wolframite-type MgWO4 [P2/c] / r²SCANh (remark: without LO-TO splitting) / highest-frequency Γ mode without LO–TO splitting: 939 1/cm; vs measured: highest zone-centre phonon = 917 cm⁻¹ (Raman spectroscopy)
Mn2FeGe [F-43m] / r2SCAN / attenuation length at a wavelength of 30.4 nm from time-dependent DFT: 26.7 nm / attenuation length at a wavelength of 58.4 nm from time-dependent DFT: 11.9 nm / TD-DFT reflectivity R at λ = 30.4 nm: 0.34 % / TD-DFT reflectivity R at λ = 58.4 nm: 13.5 %